crystal	symmetry	experiment	method	volume [Å³/atom]
Na5Si(PO4)3	R32	-	r2SCAN	11.2
Sc-Mg compound ScMg3	Fm-3m	-	r2SCAN	22.4
lutetium silver selenide LuAgSe2	R3m	-	r2SCAN+rVV10	25.1
Cs2TlSbI6	R-3	-	r2SCAN+rVV10	47.2
sudburyite (PdSb)	P63/mmc	volume = 20.10 Å³/atom (diffraction)	r2SCAN	20.6
hafnium nickel aluminum antimonide Hf2Ni2AlSb	P-4m2	-	r2SCAN	17.9
thallium hafnium chloride	Fm-3m	-	r2SCAN+rVV10	26.9
Be(SeCN)2	Fdd2	-	r2SCAN+rVV10	22.9
titanium telluride Ti3Te4	P6_3/m	-	PBEsol	25.3
sodium strontium bromide NaSrBr3	P6_3mc	-	PBEsol	34.6
KNaB2O4	R3	-	PBEsol	12.7
calcium magnesium titanium oxide CaMgTi2O6	R-3	-	r2SCAN	11.2
Na6SrSb2S9	R-3	-	r2SCAN	24.9
sodium tantalate	R3c	NaTaO3 (Pnma): volume = 11.74 Å³/atom (diffraction)	r2SCAN+rVV10	11.7
CeTh2O4Se2	I4/mmm	-	r2SCAN	17.3
platinum zinc germanide Pt4Zn5Ge3	P-42m	-	r2SCAN	17.3
alumotantite (aluminum tantalate)	-	volume = 10.06 Å³/atom (diffraction)	r2SCAN+rVV10	9.9
Na2SbAsS4	P2_1	-	r2SCAN+rVV10	22.9
NbSe2Cl2	C2/m	NbSe2Cl2 (P-1): volume = 23.68 Å³/atom (diffraction)	optB86b-vdW	23.3
BiCdSe2I	C2/m	volume = 29.18 Å³/atom (293 K, diffraction)	vdW-DF3-opt2	29.1
magnesium ruthenium hydride Mg2RuH4	Cmcm	volume = 10.00 Å³/atom (diffraction)	r2SCAN	10.0
α-PdBi2	C2/m	volume = 24.95 Å³/atom (diffraction)	r2SCAN+rVV10	25.1
SbTe2	P-3m1	-	r2SCAN+rVV10	31.7
HgCd(CO3)2	P2	-	r2SCAN	12.1
LaTiO3F	Pnma	-	r2SCAN	13.4
PbZnVO4(OH)	P212121	-	r2SCAN+rVV10	11.8
copper hafnium tantalum selenide CuHfTaSe5	Cmc2_1	-	r2SCAN+rVV10	23.7
NaBP2O7	P-1	-	r2SCAN+rVV10	12.6
WPoOCl6	C2	-	r2SCAN+rVV10	26.0
Ba(IO3)(NO3)	Cm	-	r2SCAN+rVV10	16.4
NiPd2Be3	P4/mmm	-	PBEsol	10.2
indium gallium sulfide InGaS3	P-3m1	-	r2SCAN+rVV10	22.3